Calculated properties

- Sc2MgGa (P4/mmm): r2SCAN mean atomic volume 20.4 Å3/atom
- FeCo2Ni (No. 67): r2SCAN mean atomic volume 11.0 Å3/atom
- CaMn3Ge2 (No. 194): r2SCAN mean atomic volume 18.6 Å3/atom
- Y2Co2Cu (No. 71): r2SCAN mean atomic volume 18.0 Å3/atom
- Sc3Ru2Ga (P4/mmm): r2SCAN mean atomic volume 17.1 Å3/atom
- KHoS2 (No. 166): r2SCAN+rVV10 mean atomic volume 25.1 Å3/atom [experiment: volume 25.39 Å³/atom (303 K, diffraction)]
- HfSb (Cmcm): r2SCAN mean atomic volume 22.9 Å3/atom
- C15H9N3O2 (No. 2): r2SCAN+rVV10 mean atomic volume 9.5 Å3/atom